When α-Al2O3 (P = 15 GPa) is calculated with rigid-ion Morse (force field) (remark: without LO-TO splitting), the highest zone-center phonon frequency is 981 cm-1. As measured, Al2O3 (corundum, R-3c) at ambient pressure has a highest zone-centre phonon of 751 cm⁻¹ (ceramic, Raman backscattering). When t-Se (uniaxial [1-100] strain of -1.5%) is calculated with PBE+D3(BJ) (remark: without LO-TO splitting), the highest zone-center phonon frequency is 202 cm-1. Experiment gives unstrained Se (trigonal, P3121) a highest zone-centre phonon of 233 cm⁻¹ (vibrational spectroscopy). We ran PET-OMat-S (machine-learned potential) on CsCl-type RuSi [Pm-3m, cubic] (biaxially strained by +2% in the (001) plane) (remark: without LO-TO splitting) and found that its highest zone-center phonon frequency is 205 cm-1. We ran PET-OMat-S (machine-learned potential) on trigonal Au2Ni2In intermetallic [P3m1, trigonal] (remark: without LO-TO splitting) and found that its highest zone-center phonon frequency is 240 cm-1. We ran PET-MAD-S 1.6 (machine-learned potential) on cubic ZrGe (zirconium germanide) [Fm-3m, cubic] (remark: without LO-TO splitting) and found that its highest zone-center phonon frequency is 246 cm-1. We ran PET-OMat-S (machine-learned potential) on tetragonal NaAg2PS4 [I-42m, tetragonal] (remark: without LO-TO splitting) and found that its highest zone-center phonon frequency is 490 cm-1. When tetragonal CuAlSiSe4 [I-4, tetragonal] (biaxially strained by +1.5% in the (001) plane) is calculated with DFT-PBE (remark: without LO-TO splitting), the highest zone-center phonon frequency is 390 cm-1. When Pb2SeTe [R-3m] (at 0.5 GPa) is calculated with PET-MAD-S 1.6 (machine-learned potential) (remark: without LO-TO splitting), the highest zone-center phonon frequency is 122 cm-1. When zinc-blende InAs [F-43m] (-3% biaxial strain in the (001) plane) is calculated with PBEsol+D3 (remark: without LO-TO splitting), the highest zone-center phonon frequency is 228 cm-1. In the lab, unstrained InAs (zincblende, F-43m) shows a highest zone-centre phonon of 217.4 cm⁻¹ (300 K, polarized micro-Raman). We ran rev-vdW-DF2 on hexagonal GaN (gallium nitride) [P-6m2, hexagonal] (remark: without LO-TO splitting) and found that its highest zone-center phonon frequency is 710 cm-1. In the lab, GaN (F-43m) shows a highest zone-centre phonon of 552 cm⁻¹. When rhombohedral InGa3AlP5 (indium gallium aluminum phosphide) [R3m, rhombohedral] is calculated with PET-OMat-S (machine-learned potential) (remark: without LO-TO splitting), the highest zone-center phonon frequency is 441 cm-1. When 2H-Ge (+4.5% shear, axes [1-100] and [0001]) is calculated with GFN1-xTB (tight binding) (remark: without LO-TO splitting), the highest zone-center phonon frequency is 234 cm-1. When unstrained Ge (4-layer polytype, P63/mmc) is measured, the highest zone-centre phonon is 299 cm⁻¹ (powder, Raman). When InAl2Sb3 [P3m1] is calculated with DFT-PBEsol (remark: without LO-TO splitting), the highest zone-center phonon frequency is 314 cm-1. We ran SevenNet-l3i5 (machine-learned potential) on trigonal Co4Ni3Al7 intermetallic [P3m1, trigonal] (remark: without LO-TO splitting) and found that its highest zone-center phonon frequency is 397 cm-1. When trigonal Pb6SSe3Te2 [P3m1, trigonal] is calculated with MACE-MPA-0 (machine-learned potential) (remark: without LO-TO splitting), the highest zone-center phonon frequency is 212 cm-1. We ran LAK on Si-II (remark: without LO-TO splitting) and found that its highest zone-center phonon frequency is 341 cm-1. When Si (diamond cubic, Fd-3m) is measured, the highest zone-centre phonon is 520 cm⁻¹ (single crystal, micro-Raman). We ran DFT (LDA) on cubic CsKO (cesium potassium oxide) [F-43m, cubic] (biaxially strained by +1.6% in the (111) plane) (remark: without LO-TO splitting) and found that its highest zone-center phonon frequency is 209 cm-1. When hexagonal HfNbC2 (hafnium niobium carbide) [P-6m2, hexagonal] (at the lattice parameters of TiNbC2) is calculated with PET-OMat-S (machine-learned potential) (remark: without LO-TO splitting), the highest zone-center phonon frequency is 708 cm-1. When rhombohedral Sn5ZnSe6 (tin zinc selenide) [R3, rhombohedral] is calculated with DFT-PBE (remark: without LO-TO splitting), the highest zone-center phonon frequency is 157 cm-1. We ran RPBE on cubic CaSO4 [F-43m, cubic] (remark: without LO-TO splitting) and found that its highest zone-center phonon frequency is 1056 cm-1. Experimentally, CaSO4 (Cmcm) has a highest zone-centre phonon of 1160 cm⁻¹ (Raman). We ran DFT-PBE on tetragonal CoNiSi4 (cobalt nickel silicide) [P4/mmm, tetragonal] (remark: without LO-TO splitting) and found that its highest zone-center phonon frequency is 413 cm-1. We ran PET-OMAD-S+D3(BJ) (machine-learned potential) on scheelite-type CaSeO4 (remark: without LO-TO splitting) and found that its highest zone-center phonon frequency is 848 cm-1. We ran DFT (LDA) on trigonal TiMoS3Se [P3m1, trigonal] (remark: without LO-TO splitting) and found that its highest zone-center phonon frequency is 451 cm-1. We ran PET-MAD-S 1.6 (machine-learned potential) on orthorhombic TiVGe2 (titanium vanadium germanide) [Pmmm, orthorhombic] (remark: without LO-TO splitting) and found that its highest zone-center phonon frequency is 357 cm-1. We ran DFT-PBE on tetragonal HfZrCN [P4/mmm, tetragonal] (remark: without LO-TO splitting) and found that its highest zone-center phonon frequency is 539 cm-1. When orthorhombic CsAuTe (cesium gold telluride) [Pmma, orthorhombic] (biaxially strained by -3.6% in the (001) plane) is calculated with DFT-PBEsol (remark: without LO-TO splitting), the highest zone-center phonon frequency is 203 cm-1. We ran PET-OMat-S (machine-learned potential) on cubic La2CoMnO6 (lanthanum cobalt manganese oxide) [Fm-3m, cubic] (remark: without LO-TO splitting) and found that its highest zone-center phonon frequency is 595 cm-1. As measured, La2CoMnO6 (P21/c) has a highest zone-centre phonon of 642 cm⁻¹ (polycrystal, 295 K, Raman). We ran DFT-PBEsol on cubic LaCu2In intermetallic [Fm-3m, cubic] (remark: without LO-TO splitting) and found that its highest zone-center phonon frequency is 154 cm-1. We ran GFN1-xTB (tight binding) on trigonal Ga3Al3As5Sb [P3m1, trigonal] (biaxially strained by +1% in the (0001) plane) (remark: without LO-TO splitting) and found that its highest zone-center phonon frequency is 346 cm-1. We ran PET-OMat-S (machine-learned potential) on tetragonal Re3P (rhenium phosphide) [I-42m, tetragonal] (remark: without LO-TO splitting) and found that its highest zone-center phonon frequency is 464 cm-1. When NaCl-type HfC (uniaxial [001] strain of -1%) is calculated with DFT-PBEsol (remark: without LO-TO splitting), the highest zone-center phonon frequency is 481 cm-1. When TiNbMo2 [C2/m] is calculated with DFT-PBE (remark: without LO-TO splitting), the highest zone-center phonon frequency is 252 cm-1.